Computed values

When VReAs [P4/nmm, No. 129] is calculated with PBEsol, the volume is 15 Å³ per atom. When ScInOSe2 [P4/nmm, No. 129] is calculated with SevenNet-l3i5 (machine-learned potential), the volume is 21 Å³ per atom. We ran r²SCAN on B2PAs [P-4m2, No. 115] (at 8 GPa) and found that its volume is 12 Å³ per atom. When PtIrAl2 [I-4m2, No. 119] is calculated with MS-PBEl, the volume is 14 Å³ per atom. We ran PBEsol on In4B2P3As3 [P3m1, No. 156] (at 4 GPa) and found that its volume is 21 Å³ per atom. We ran r²SCAN on Ta8NiSi3 [P422, No. 89] and found that its volume is 16 Å³ per atom. We ran r²SCAN on Cr2Ir5Au [I4/mmm, No. 139] and found that its volume is 14 Å³ per atom. We ran HSE06 on SrIn2P2 [R-3m, No. 166] and found that its volume is 26 Å³ per atom. Experimentally, SrIn2P2 (P63/mmc) has a volume of 25.86 Å³/atom (90 K, diffraction).